First-principles data

* Al$_5$N$_4$As (R$\bar{3}$m): PET-OMAD-S (machine-learned potential) (remark: without LO-TO splitting) top zone-centre optical mode 798 cm^-1
* LiLa$_2$RuO$_6$ (P2$_1$/c), (001) in-plane biaxial strain of -2.4%: PBEsol+DMFT long-time d-shell moment in the paramagnet (maximum over sites) 2.307 μ_B, largest instantaneous d-shell magnetic moment 2.633 μ_B
* Zn3STe2 (P1): PET-OMat-S (machine-learned potential) cell volume per atom 24 Å3/atom
* ordered MgSb$_{0.5}$As$_{1.5}$ (Cmc2$_1$): rVV10 (remark: doubtful: it includes the strain energy of another functional's geometry) formation energy -0.2 eV per atom
* TaCo2Ga (P4/mmm): r2SCAN cell volume per atom 13 Å3/atom [expt.: TaCo2Ga (Fm-3m): volume = 12.99 Å³/atom (diffraction)]
* Ti$_2$FePt$_9$ (P4/mmm): PBEsol+DMFT (remark: not the ground state) long-time d-shell moment in the paramagnet (maximum over sites) 2.892 μ_B, largest instantaneous d-shell magnetic moment 3.010 μ_B
* Fe$_3$C (P6$_3$22), (0001) in-plane biaxial strain of -2.25%: MS0 DOS within ~0.2 eV of E$_F$ 0.633 states/eV per atom, spin polarization near E$_F$ -34.01 %, maximum atom-resolved spin moment 2.163 μ_B
* PbSn$_2$MgS$_4$ (P2/m): PBEsol calculated band gap E$_g$ 0.0 eV